* orthorhombic AgBiS4Sn [Imma]: HSE06 hybrid DFT calculated largest energy gap near the Fermi level 0.936 eV, calculated highest occupied to lowest unoccupied eigenvalue gap 0.936 eV
* cubic AlB3N4 [P-43m], neutral Al vacancy, 64-atom supercell: N12 calculated largest energy gap near the Fermi level 2.464 eV, calculated highest occupied to lowest unoccupied eigenvalue gap 1.073 eV
* chalcopyrite zinc tin diarsenide, Ta incorporated on the Zn sublattice, 25% Ta-doped: HSE06 hybrid DFT calculated largest energy gap near the Fermi level 0.280 eV, calculated highest occupied to lowest unoccupied eigenvalue gap 0.000 eV [experimental value: undoped ZnSnAs2 (I-42d): band gap = 0.7 eV]
* β′-molybdic anhydride: HSE06 hybrid DFT (remark: doubtful) calculated largest energy gap near the Fermi level 2.656 eV, calculated highest occupied to lowest unoccupied eigenvalue gap 2.656 eV [experimental value: MoO3 (Pnma): band gap = 2.9 eV (crystalline)]
* monoclinic CuMnNaSe2 [Cm], Ag incorporated on the Cu sublattice, 1 out of 6: HSE06 hybrid DFT calculated largest energy gap near the Fermi level 1.668 eV, calculated highest occupied to lowest unoccupied eigenvalue gap 1.668 eV, total spin moment m_s of the cell 0.000 μ_B, maximum atom-resolved spin moment 4.433 μ_B
* tetragonal Au2BaO2 [I41/amd], neutral O vacancy, 30-atom supercell: HSE06 hybrid DFT calculated largest energy gap near the Fermi level 2.383 eV, calculated highest occupied to lowest unoccupied eigenvalue gap 2.383 eV
* rhombohedral KPF6 (potassium hexafluorophosphate) [R-3]: HSE06 hybrid DFT (remark: doubtful) calculated largest energy gap near the Fermi level 9.742 eV, calculated highest occupied to lowest unoccupied eigenvalue gap 9.742 eV
* tetragonal BrF4Li [I-4], S incorporated on the Br sublattice, 12.5% S-doped: HSE06 hybrid DFT calculated largest energy gap near the Fermi level 3.496 eV, calculated highest occupied to lowest unoccupied eigenvalue gap 3.496 eV, total spin moment m_s of the cell 1 μ_B, maximum atom-resolved spin moment 0.339 μ_B
* orthorhombic ordered Ge0.25Si0.75 [Cmcm], at a (010) biaxial strain of +2.4%: HSE06 hybrid DFT calculated largest energy gap near the Fermi level 0.733 eV, calculated highest occupied to lowest unoccupied eigenvalue gap 0.733 eV
* hexagonal BaLiSb [P63/mmc]: DFT-LDA calculated largest energy gap near the Fermi level 0.526 eV, calculated highest occupied to lowest unoccupied eigenvalue gap 0.526 eV
* orthorhombic CdGaNO [Pca21], In incorporated on the Ga sublattice, 1 out of 8: r2SCAN+rVV10 calculated largest energy gap near the Fermi level 0.708 eV, calculated highest occupied to lowest unoccupied eigenvalue gap 0.708 eV
* rhombohedral K2O6SnTe [R3], neutral O vacancy (site 2 of 2), 30-atom supercell: r2SCANh calculated largest energy gap near the Fermi level 3.171 eV, calculated highest occupied to lowest unoccupied eigenvalue gap 3.171 eV
* orthorhombic ZnSnO3 (zinc tin trioxide) [Pnc2], neutral antisite Sn on the Zn sublattice, 40-atom supercell: DD-r2SCANH calculated largest energy gap near the Fermi level 2.368 eV, calculated highest occupied to lowest unoccupied eigenvalue gap 0.000 eV [experimental value: ZnSnO3 (phase not stated): band gap = 3.5 eV (1e+20 carriers per cm³)]
* triclinic Cd4Mg3S4Se3 [P1], P incorporated on the S sublattice (next to 1 Cd and 3 Mg), 1 out of 8: WC calculated largest energy gap near the Fermi level 1.121 eV, calculated highest occupied to lowest unoccupied eigenvalue gap 0.060 eV
* tetragonal AsBr5Cs2 [I4mm], neutral Br vacancy (site 2 of 2), 32-atom supercell: HSEsol calculated largest energy gap near the Fermi level 2.194 eV, calculated highest occupied to lowest unoccupied eigenvalue gap 2.194 eV, total spin moment m_s of the cell 1 μ_B, maximum atom-resolved spin moment 0.418 μ_B
* orthorhombic Hg2MgTe3 [Imm2], Ga incorporated on the Mg sublattice, 1 out of 5: HSE06 hybrid DFT calculated largest energy gap near the Fermi level 0.666 eV, calculated highest occupied to lowest unoccupied eigenvalue gap 0.000 eV
* Cd3Hg2Zn3S8 [P3m1]: BEEF-vdW calculated largest energy gap near the Fermi level 0.793 eV, calculated highest occupied to lowest unoccupied eigenvalue gap 0.793 eV
* Ga5AlN4P2 [R3], neutral P vacancy (next to 1 Al and 3 Ga), 24-atom cell: HSE06 hybrid DFT (remark: doubtful: the moment doesn't fit the electron count, so bands are partly filled on this k-mesh) calculated largest energy gap near the Fermi level 1.477 eV, calculated highest occupied to lowest unoccupied eigenvalue gap 0.000 eV, total spin moment m_s of the cell 0.556 μ_B, maximum atom-resolved spin moment 0.043 μ_B
* trigonal BaO6RhTa [P312], Cl incorporated on the O sublattice, 5.56% Cl-doped: HSE06 hybrid DFT (remark: doubtful: the cell isn't fully relaxed) calculated largest energy gap near the Fermi level 1.572 eV, calculated highest occupied to lowest unoccupied eigenvalue gap 1.572 eV, total spin moment m_s of the cell 5 μ_B, maximum atom-resolved spin moment 1.043 μ_B
* tetragonal AgBaFSe [P4/nmm], Sr incorporated on the Ba sublattice, 1 out of 8: r2SCAN0 calculated largest energy gap near the Fermi level 3.218 eV, calculated highest occupied to lowest unoccupied eigenvalue gap 3.218 eV
* trigonal MgPb2Se3 [P-3m1]: DFT (PBEsol) calculated largest energy gap near the Fermi level 0.296 eV, calculated highest occupied to lowest unoccupied eigenvalue gap 0.296 eV
* γ-GeSe4Sr2, Cl incorporated on the Se sublattice (3-fold site), 1 out of 16: HISS calculated largest energy gap near the Fermi level 1.600 eV, calculated highest occupied to lowest unoccupied eigenvalue gap 1.600 eV, total spin moment m_s of the cell 1 μ_B, maximum atom-resolved spin moment 0.256 μ_B [experimental value: undoped GeSe4Sr2 (Ama2): band gap = 2.0 eV (optical)]
* orthorhombic Al3As4Ga2Sb [Imm2], neutral Al vacancy (site 1 of 3), 30-atom supercell: DFT (PBEsol) calculated largest energy gap near the Fermi level 0.539 eV, calculated highest occupied to lowest unoccupied eigenvalue gap 0.000 eV
* Bi2Si3O9 [P63/m], Ag substituting for Bi, 1 in 4: DSH calculated largest energy gap near the Fermi level 3.473 eV, calculated highest occupied to lowest unoccupied eigenvalue gap 2.933 eV, total spin moment m_s of the cell 2 μ_B, maximum atom-resolved spin moment 0.605 μ_B
* rhombohedral F6ReSr [R-3]: DD-PBE0 calculated largest energy gap near the Fermi level 7.776 eV, calculated highest occupied to lowest unoccupied eigenvalue gap 7.776 eV, maximum atom-resolved spin moment 2.880 μ_B
* monoclinic Ga4In4SSe7 [Cm], Fe incorporated on the Ga sublattice (site 1 of 4), 1 out of 8: HSE06+D3(BJ) (remark: doubtful) calculated largest energy gap near the Fermi level 0.366 eV
* triclinic AgAtIn2Po3 [P1], Te incorporated on the At sublattice, 1 out of 4: r2SCAN meta-GGA calculated largest energy gap near the Fermi level 0.231 eV, calculated highest occupied to lowest unoccupied eigenvalue gap 0.000 eV
* orthorhombic Mg2SiO4 (dimagnesium silicate) [Cmc21], Zn incorporated on the Mg sublattice (4-fold site), 1 out of 12: HSE06 hybrid DFT calculated largest energy gap near the Fermi level 6.254 eV, calculated highest occupied to lowest unoccupied eigenvalue gap 6.254 eV [experimental value: undoped Mg2SiO4 (forsterite, Pnma): band gap = 7.8 eV]
* orthorhombic O3PbRb2 [Pnma]: HSE06 hybrid DFT calculated largest energy gap near the Fermi level 2.774 eV, calculated highest occupied to lowest unoccupied eigenvalue gap 2.774 eV
* trigonal As2Au2BaCa [P-3m1], neutral interstitial Ba, 24-atom supercell: HISS+SOC (remark: doubtful: a label or description may not fit the structure that was computed) calculated largest energy gap near the Fermi level 0.655 eV, calculated highest occupied to lowest unoccupied eigenvalue gap 0.655 eV
* langasite-type Al3Ca3O14Si2Ta, neutral O vacancy (next to 1 Al and 1 Si), 46-atom supercell: HSE06 hybrid DFT calculated largest energy gap near the Fermi level 4.835 eV, calculated highest occupied to lowest unoccupied eigenvalue gap 4.835 eV
* monoclinic NOP [Cc], As incorporated on the N sublattice, 12.5% As-doped: rVV10 calculated largest energy gap near the Fermi level 3.130 eV, calculated highest occupied to lowest unoccupied eigenvalue gap 3.130 eV